Simulation summary

Q: What does r2SCAN+rVV10 give for Cs2CuCl4 (Pnma)?
A: The enthalpy of formation is -1.72 eV per atom.

Task: estimate the PBEsol result for B1 YN.
Answer: enthalpy of formation -1.86 eV per atom
Experimentally, YN (Fm-3m) has a formation enthalpy of -301 kJ/mol (298 K).

Q: What does PBE+D3 give for Li2Mo2O5(SeO3)2 (Pmn21)?
A: The enthalpy of formation is -1.63 eV per atom.

Q: What does r2SCAN0 give for chalcopyrite ZnSiAs2 (I-42d)?
A: The enthalpy of formation is -0.33 eV per atom.
Experimentally, it has a formation enthalpy of -92.9 kJ/mol, or -0.241 eV/atom.

Task: estimate the r2SCAN0 result for T′-phase Nd2CuO4.
Answer: enthalpy of formation -2.93 eV per atom

Task: estimate the r2SCAN result for Cs2CdGe3S8 (P212121).
Answer: enthalpy of formation -0.83 eV per atom

Q: What does r2SCAN0 give for EuCdGeSe4 (Ama2)?
A: The enthalpy of formation is -1.12 eV per atom.

Task: estimate the revTPSS result for nickelphosphide (Ni3P).
Answer: enthalpy of formation -0.47 eV per atom
Experimentally, it has a formation enthalpy of -192 kJ/mol, or -0.497 eV per atom (give or take 0.021, interpolated from the trend with composition, by direct drop calorimetry).